First-principles data

We ran r2SCAN+U+rVV10 on C<sub>2</sub>H<sub>12</sub>Fe<sub>2</sub>N<sub>2</sub>O<sub>10</sub>P<sub>2</sub> in P2<sub>1</sub>/c and found that its modulus of rigidity is 26.7 GPa, its Young modulus is 69.7 GPa, its Poisson's ratio is 0.30, its calculated density is 2.62 g/cm^3, its bulk modulus −V(∂P/∂V) is 57.2 GPa and its A^U is 0.87.
We ran r2SCAN meta-GGA on Zn<sub>4</sub>Ni<sub>5</sub> in I4/mmm and found that its modulus of rigidity is 65.6 GPa, its Young modulus is 173 GPa, its Poisson's ratio is 0.32, its calculated density is 8.82 g/cm^3, its bulk modulus −V(∂P/∂V) is 161 GPa and its A^U is 1.7.
When Al<sub>2</sub>CuRh<sub>4</sub>Sc in P4/mmm is calculated with r2SCAN meta-GGA, the modulus of rigidity is 91.1 GPa, the Young modulus is 236 GPa, the Poisson's ratio is 0.30, the calculated density is 8.62 g/cm^3, the bulk modulus −V(∂P/∂V) is 195 GPa and the A^U is 0.05.
We ran r2SCAN meta-GGA on IrY<sub>3</sub>O<sub>7</sub> in P2<sub>1</sub>/m and found that its modulus of rigidity is 82.3 GPa, its Young modulus is 210 GPa, its Poisson's ratio is 0.28, its calculated density is 6.76 g/cm^3, its bulk modulus −V(∂P/∂V) is 151 GPa and its A^U is 0.29.
We ran r2SCAN+rVV10 on Au3Sn2Sb2 in C2/m and found that its modulus of rigidity is 21.0 GPa, its Young modulus is 58.0 GPa, its Poisson's ratio is 0.38, its calculated density is 10.6 g/cm^3, its bulk modulus −V(∂P/∂V) is 80.4 GPa and its A^U is 0.86.
We ran r2SCAN meta-GGA on Ti6GaAs2 in P-62m and found that its modulus of rigidity is 77.4 GPa, its Young modulus is 196 GPa, its Poisson's ratio is 0.27, its calculated density is 5.79 g/cm^3, its bulk modulus −V(∂P/∂V) is 139 GPa and its A^U is 0.15.
We ran r2SCAN meta-GGA on Ba10Cu5O17 in P-1 and found that its modulus of rigidity is 38.0 GPa, its Young modulus is 99.1 GPa, its Poisson's ratio is 0.31, its calculated density is 6.24 g/cm^3, its bulk modulus −V(∂P/∂V) is 83.6 GPa and its A^U is 0.21.
When MgFe2O4 (alloy, Fd-3m) is measured, the shear modulus is 80.1 GPa (ultrasonics at 300 MPa). When MgFe2O4 (spinel, Fd-3m) is measured, the density is 4.53 g/cm³ (X-ray density) and the bulk modulus is 170.5 GPa (300 K, powder XRD equation of state). We ran r2SCAN+U on MgFe2O4 in Imma and found that its modulus of rigidity is 83.4 GPa, its Young modulus is 217 GPa, its Poisson's ratio is 0.30, its calculated density is 4.52 g/cm^3, its bulk modulus −V(∂P/∂V) is 184 GPa and its A^U is 0.27.
When LaS2 (phase not stated) is measured, the density is 4.77 g/cm³ (pycnometry). When LaS2 in Pnma is calculated with r2SCAN meta-GGA, the modulus of rigidity is 40.7 GPa, the Young modulus is 103 GPa, the Poisson's ratio is 0.26, the calculated density is 4.82 g/cm^3, the bulk modulus −V(∂P/∂V) is 70.9 GPa and the A^U is 0.14.
We ran r2SCAN+U on Cr<sub>3</sub>SbP<sub>6</sub>O<sub>24</sub> in P1 and found that its modulus of rigidity is 47.3 GPa, its Young modulus is 114 GPa, its Poisson's ratio is 0.21, its calculated density is 3.33 g/cm^3, its bulk modulus −V(∂P/∂V) is 65.7 GPa and its A^U is 0.46.
We ran r2SCAN meta-GGA on alpha-CuNaPO<sub>4</sub> and found that its modulus of rigidity is 37.6 GPa, its Young modulus is 90.5 GPa, its Poisson's ratio is 0.20, its calculated density is 3.63 g/cm^3, its bulk modulus −V(∂P/∂V) is 44.7 GPa and its A^U is 0.77.
Experimentally, HfO2 (Pnma) has a bulk modulus of 340 GPa (PbCl2 type). Experimentally, HfO2 (P21/c) has a shear modulus of 109.2 GPa (powder, sonic resonance at room temperature) and a Young's modulus of 283.6 GPa (powder, sonic resonance at room temperature). Experimentally, HfO2 (phase not stated) has a Poisson's ratio of 0.25 (bulk value). Experimentally, HfO2 (tetragonal, P42/nmc) has a density of 10.01 g/cm³ (high-temperature phase). When orthorhombic-II HfO<sub>2</sub> is calculated with r2SCAN meta-GGA, the modulus of rigidity is 104 GPa, the Young modulus is 275 GPa, the Poisson's ratio is 0.32, the calculated density is 11.8 g/cm^3, the bulk modulus −V(∂P/∂V) is 248 GPa and the A^U is 0.56.
When ZnHf<sub>4</sub>N<sub>2</sub> in Cmcm is calculated with r2SCAN meta-GGA, the modulus of rigidity is 120 GPa, the Young modulus is 298 GPa, the Poisson's ratio is 0.24, the calculated density is 12.9 g/cm^3, the bulk modulus −V(∂P/∂V) is 192 GPa and the A^U is 0.20.
We ran r2SCAN meta-GGA on GaIr<sub>2</sub>BaP in I4mm and found that its modulus of rigidity is 52.5 GPa, its Young modulus is 129 GPa, its Poisson's ratio is 0.23, its calculated density is 9.97 g/cm^3, its bulk modulus −V(∂P/∂V) is 67.9 GPa and its A^U is 1.5.
As measured, ScTe (hexagonal, P63/mmc) has a density of 5.65 g/cm³ (298 K). We ran r2SCAN+rVV10 on ScTe in P-6m2 and found that its modulus of rigidity is 46.1 GPa, its Young modulus is 113 GPa, its Poisson's ratio is 0.22, its calculated density is 5.66 g/cm^3, its bulk modulus −V(∂P/∂V) is 66.9 GPa and its A^U is 0.30.
When Al<sub>2</sub>AgMgBa in Imm2 is calculated with r2SCAN meta-GGA, the modulus of rigidity is 27.0 GPa, the Young modulus is 68.2 GPa, the Poisson's ratio is 0.26, the calculated density is 4.29 g/cm^3, the bulk modulus −V(∂P/∂V) is 48.0 GPa and the A^U is 0.49.